Au<sub>3</sub>SO<sub>4</sub>F (P-43m, no. 215) | SevenNet-l3i5 (machine-learned potential) | volume 15.2 Å³/atom
NiCaO<sub>3</sub> (Pm-3m, no. 221) | AM05+U | volume 10.1 Å³/atom
YGeNO<sub>2</sub> (I2<sub>1</sub>2<sub>1</sub>2<sub>1</sub>, no. 24) | HSE06 | volume 10.8 Å³/atom
VTiZr<sub>2</sub>S<sub>8</sub> (P-3m1, no. 164), under 4 GPa pressure | r²SCAN+D3(BJ) | volume 18.8 Å³/atom
YbPo (Fm-3m, no. 225) | TM | volume 32.0 Å³/atom [lab value: volume 35.00 Å³/atom (diffraction)]
C<sub>2</sub>H<sub>12</sub>F<sub>6</sub>N<sub>6</sub>Ti (C2/m, no. 12), under biaxial strain of +2.4% in the (001) plane | r²SCAN+rVV10 | volume 9.5 Å³/atom
MoTaCr<sub>2</sub>C<sub>4</sub> (Pmm2, no. 25) | r²SCAN | volume 9.7 Å³/atom
Ga<sub>4</sub>Au<sub>3</sub>PdBa<sub>2</sub> (P-4m2, no. 115) | HSE06 | volume 22.7 Å³/atom
NaCs<sub>2</sub>NF<sub>6</sub> (Fm-3m, no. 225), under 6 GPa pressure | PBEsol | volume 13.9 Å³/atom
ordered Sr<sub>0.5</sub>Ca<sub>0.5</sub>As<sub>2</sub> (C2/m, no. 12) | r²SCAN | volume 24.8 Å³/atom
ZnSr<sub>2</sub>O<sub>2</sub>I<sub>2</sub> (C2/m, no. 12) | r²SCAN | volume 25.1 Å³/atom
O2BrF (Cc), at 2 GPa | HSE06+D3 | volume 15.2 Å³/atom
ordered Cd<sub>0.5</sub>Zn<sub>0.5</sub>S<sub>0.5</sub>Se<sub>0.5</sub> (P6<sub>3</sub>mc, no. 186), under biaxial strain of +1% in the (10-10) plane | Stillinger-Weber (force field) | volume 24.1 Å³/atom
elemental lithium (Im-3m, no. 229) | PBEsol | volume 20.1 Å³/atom [lab value: volume 21.61 Å³/atom (293 K, diffraction)]
C<sub>4</sub>H<sub>4</sub>S<sub>2</sub> (P2<sub>1</sub>, no. 4) | r²SCAN+rVV10 | volume 13.5 Å³/atom
IrMn (P4/mmm), +1.5% biaxial strain in the (001) plane | BEEF-vdW | volume 13.7 Å³/atom [lab value: unstrained IrMn (P4/mmm): volume 13.53 Å³/atom (diffraction)]
Au<sub>5</sub>Hf<sub>3</sub> (P4/mmm, no. 123) | PBEsol | volume 18.1 Å³/atom
Mg2HfGeO6 (R3), R3 order with 23% unlike pairs | r²SCAN | volume 10.5 Å³/atom
strontium metatantalate (P-31m, no. 162) | MACE-MPA-0+D3(BJ) (machine-learned potential) | volume 14.5 Å³/atom [lab value: SrTa2O6 (Pnma): volume 13.12 Å³/atom (diffraction)]
Cu<sub>2</sub>Cr<sub>4</sub>CN (Pmm2, no. 25), uniaxial strain ε = +1.5% along [001] | PET-OMat-S (machine-learned potential) | volume 10.9 Å³/atom
K3In2Br5 (I4/mmm), -3.6% biaxial strain in the (100) plane | PET-OMat-S (machine-learned potential) | volume 36.1 Å³/atom
beryllium diphosphide (P2<sub>1</sub>/c, no. 14) | PBEsol | volume 16.0 Å³/atom
Sc4GeSe3 (Cmmm) | HSE06 | volume 20.5 Å³/atom
PdCuAuIn (Pmmm) | PET-OMat-S (machine-learned potential) | volume 16.5 Å³/atom